SrCaCuGa (R3m)
functional: HSE
density of states within about 0.2 eV of the Fermi level: 0.642 states/eV per atom
mean Fermi velocity: 4.451 10⁵ m/s

Ir3Nb (No. 194), keeping the WIr3 lattice
functional: r²SCAN+rVV10
remark: doubtful
density of states within about 0.2 eV of the Fermi level: 0.320 states/eV per atom

DyNaS2 (No. 166), (11-20) plane strained biaxially by +1%
functional: GGA-PBEsol
density of states within about 0.2 eV of the Fermi level: 1.473 states/eV per atom
mean Fermi velocity: 0.458 10⁵ m/s
spin polarisation near the Fermi level: -100 %
largest spin moment on one atom: 4.820 μB
energy relative to the unstrained cell: 1.324 meV/atom
mean in-plane stress, positive in tension: 0.942 GPa

Zn2NiSc3 (No. 123)
functional: MGGAC
density of states within about 0.2 eV of the Fermi level: 0.663 states/eV per atom

IrNb3 (No. 223), (001) biaxial strain, ε∥ = +1%, ε⊥ = 0
functional: vdW-DF3-opt1
density of states within about 0.2 eV of the Fermi level: 0.703 states/eV per atom
energy relative to the unstrained cell: 5.237 meV/atom
mean in-plane stress, positive in tension: 5.463 GPa

SnSeTe (No. 164), (0001) plane strained biaxially by -3%
functional: HISS
density of states within about 0.2 eV of the Fermi level: 0.237 states/eV per atom

1T-VSe2 (P-3m1), +1.5% shear strain between [1-100] and [11-20]
functional: r²SCAN+D3(BJ)
density of states within about 0.2 eV of the Fermi level: 0.453 states/eV per atom
mean Fermi velocity: 2.112 10⁵ m/s
spin polarisation near the Fermi level: 80.70 %
largest spin moment on one atom: 1.307 μB
energy relative to the unstrained cell: -0.546 meV/atom
shear stress: 0.006 GPa

V3S2 (No. 139)
functional: r²SCAN
density of states within about 0.2 eV of the Fermi level: 0.633 states/eV per atom

Cu2LaSi (No. 166), keeping the LaNi2Si lattice
functional: rSCAN
density of states within about 0.2 eV of the Fermi level: 0.554 states/eV per atom
mean Fermi velocity: 4.976 10⁵ m/s

TiAl3 (P4/mmm)
functional: HISS
density of states within about 0.2 eV of the Fermi level: 0.597 states/eV per atom
mean Fermi velocity: 4.532 10⁵ m/s

Ni6ZnTi (No. 65), keeping the ZrTiNi6 lattice
functional: r²SCAN+rVV10
density of states within about 0.2 eV of the Fermi level: 1.008 states/eV per atom
spin polarisation near the Fermi level: -60.54 %
largest spin moment on one atom: 0.551 μB

NiAs-type SnCu (P63/mmc)
functional: TM
density of states within about 0.2 eV of the Fermi level: 0.301 states/eV per atom
mean Fermi velocity: 11.33 10⁵ m/s

HgSnSe (Cmme), +2% biaxial strain in the (001) plane
functional: rev-vdW-DF2
density of states within about 0.2 eV of the Fermi level: 0.119 states/eV per atom
mean in-plane stress, positive in tension: 1.857 GPa

PbGaZn2Li (No. 119)
functional: AM05
density of states within about 0.2 eV of the Fermi level: 0.338 states/eV per atom

VMoP (No. 189)
functional: HSE
density of states within about 0.2 eV of the Fermi level: 0.483 states/eV per atom

LaCu2Al (P63/mmc)
functional: WC
density of states within about 0.2 eV of the Fermi level: 0.858 states/eV per atom

IrLu2MgO6 (No. 148), keeping the MgLu2CoO6 lattice
functional: r²SCAN
density of states within about 0.2 eV of the Fermi level: 0.394 states/eV per atom
spin polarisation near the Fermi level: -85.39 %
largest spin moment on one atom: 0.492 μB

AgCoTe4 (No. 10), at p = 1.5 GPa
functional: LDA
density of states within about 0.2 eV of the Fermi level: 0.510 states/eV per atom

PbGe5 (No. 156)
functional: LDA
density of states within about 0.2 eV of the Fermi level: 0.125 states/eV per atom
shear modulus (Hill average): 38.97 GPa
Young's modulus (Hill average): 96.34 GPa
elastic constant C11: 116.3 GPa
elastic constant C12: 36.70 GPa
elastic constant C13: 28.74 GPa

HgTa3 (No. 223)
functional: WC
density of states within about 0.2 eV of the Fermi level: 1.543 states/eV per atom

IrCoLuGe2 (No. 119), (001) plane strained biaxially by +1.5%
functional: GGA-PBEsol
density of states within about 0.2 eV of the Fermi level: 0.526 states/eV per atom
energy relative to the unstrained cell: 5.825 meV/atom
mean in-plane stress, positive in tension: 3.566 GPa

palladium, under uniaxial strain of +1.2% in the [110] direction
functional: rSCAN
density of states within about 0.2 eV of the Fermi level: 2.161 states/eV per atom
mean Fermi velocity: 2.926 10⁵ m/s
Drude plasma energy (mean over directions): 7.295 eV
resistivity times mean free path, ρλ (mean over directions): 4.448 10⁻¹⁶ Ω m²
energy relative to the unstrained cell: 0.744 meV/atom
uniaxial stress, positive in tension: 1.231 GPa
experimental value: unstrained Pd (Fm-3m): plasma energy 5.67 eV (from infrared Drude fit, optical)

Al4CuIr2 (No. 166), under +2.25% shear between [1-100] and [11-20]
functional: vdW-DF-C09
density of states within about 0.2 eV of the Fermi level: 0.263 states/eV per atom
energy relative to the unstrained cell: 1.836 meV/atom
shear stress: 1.764 GPa

Al4Co5Ge (No. 123), uniaxially strained by +1% along [001], zero transverse strain
functional: GGA-PBEsol
density of states within about 0.2 eV of the Fermi level: 0.506 states/eV per atom
spin polarisation near the Fermi level: 24.91 %
largest spin moment on one atom: 0.563 μB
energy relative to the unstrained cell: 0.894 meV/atom
uniaxial stress, positive in tension: 2.666 GPa

Ag2MgBa3 (No. 123)
functional: r²SCAN+SOC
density of states within about 0.2 eV of the Fermi level: 0.972 states/eV per atom

ordered ZnS0.25Se0.5Te0.25 (No. 160)
functional: LDA
density of states within about 0.2 eV of the Fermi level: 0.202 states/eV per atom

NbPd4 (I4/m), -1.5% biaxial strain in the (001) plane
functional: AM05
density of states within about 0.2 eV of the Fermi level: 0.797 states/eV per atom
energy relative to the unstrained cell: 4.879 meV/atom
mean in-plane stress, positive in tension: -3.575 GPa

gamma′-trinickel aluminide (No. 221), uniaxially strained by +2% along [001], zero transverse strain
functional: WC
density of states within about 0.2 eV of the Fermi level: 1.079 states/eV per atom
mean Fermi velocity: 2.157 10⁵ m/s
spin polarisation near the Fermi level: -20.48 %
largest spin moment on one atom: 0.162 μB
experimental value: unstrained Ni3Al (cubic Cu3Au type (L1_2), Pm-3m): ordered moment 0.075 μB (for Ni, magnetisation)

CoZn3N (No. 123), under uniaxial strain of -1% in the [001] direction
functional: r²SCAN
density of states within about 0.2 eV of the Fermi level: 0.259 states/eV per atom
spin polarisation near the Fermi level: -12.27 %
largest spin moment on one atom: 0.884 μB
energy relative to the unstrained cell: 1.109 meV/atom
uniaxial stress, positive in tension: -2.877 GPa

Pd4W (No. 166)
functional: HSE
density of states within about 0.2 eV of the Fermi level: 0.747 states/eV per atom

ordered Hf0.5Ti0.5NbC2 (No. 10)
functional: r²SCAN+SOC
density of states within about 0.2 eV of the Fermi level: 0.305 states/eV per atom

L21 AlFeCo2
functional: r²SCAN
density of states within about 0.2 eV of the Fermi level: 0.283 states/eV per atom
mean Fermi velocity: 5.991 10⁵ m/s
spin polarisation near the Fermi level: 32.32 %
largest spin moment on one atom: 2.945 μB
experimental value: CoFe0.5Al0.5 (Pm-3m): ordered moment 2.68 μB (film, 10 nm, for Fe, 300 K, XMCD sum rules)